Simulation summary

Formula	Space group	Case	Method	Calculated direct band gap [eV]	experiment
AlGa<sub>3</sub>N<sub>4</sub>	P-43m	(001)-plane biaxial strain: +2%	DFT-LDA	2.133	AlGa3N4 (alloy, P63mc): band gap 3.95 eV (film, 106 nm, 300 K, spectroscopic ellipsometry)
Mo<sub>2</sub>SSe<sub>2</sub>Te	Pm	-2% [010] uniaxial strain	HSE06@PBE	1.360	-